| Compound | Symmetry | Method | Volume [A^3/atom] | observed |
|---|---|---|---|---|
| CrMn2CoN (chromium manganese cobalt nitride) | P4/mmm, no. 123 | DFT (r2SCAN) | 12 | - |
| SrLa3Ir | Imma | DFT (r2SCAN) | 38 | - |
| CaBiVO5 (calcium bismuth vanadium oxide) | P-1, no. 2 | DFT (r2SCAN) | 15 | CaBiVO5 (Pbca): volume 14.78 Å³/atom (diffraction) |
| Fe-Rh compound Fe2Rh3 | C2/m, no. 12 | DFT (r2SCAN) | 13 | - |
| PmScS3 (promethium scandium sulfide) | Pnma, no. 62 | DFT (r2SCAN) | 22 | - |
| La1 Sb2 Te6 Tl3 | C2/m, no. 12 | r2SCAN+rVV10 | 35 | - |
| B1 Co1 La1 N1 | P4/nmm, no. 129 | DFT (r2SCAN) | 13 | - |
| Rb3RuF6 (rubidium ruthenium fluoride) | P-1, no. 2 | DFT (r2SCAN) | 19 | - |
| Co-Ni-Pd compound Co14NiPd | Amm2, no. 38 | DFT (r2SCAN) | 11 | - |
| Hf-Pd-Cu compound HfPd2Cu | I4/mmm, no. 139 | DFT (r2SCAN) | 15 | - |
| Ba2Np2O7 (barium neptunium oxide) | Imma, no. 74 | DFT (r2SCAN) | 17 | - |
| C2H8Br2Si2 | Pbca, no. 61 | r2SCAN+rVV10 | 14 | volume 14.41 Å³/atom (195 K, diffraction) |